Benchmark for C10H8I2N2Pt (C2/c)

### Volume
| source | value | notes |
|---|---|---|
| HSE06+D3 | 13.27 Å³/atom | calculated |
| r2SCAN+rVV10 | 12.64 Å³/atom | calculated |
| r2SCAN+D3(BJ)-ATM | 12.95 Å³/atom | calculated |
| PET-MAD-S 1.6+D3(BJ) (machine-learned potential) | 12.72 Å³/atom | calculated |
| rVV10 | 12.82 Å³/atom | calculated |
| r2SCAN+D3(BJ) | 12.8 Å³/atom | calculated |
| lab | 13.24 Å³/atom | 295 K, diffraction |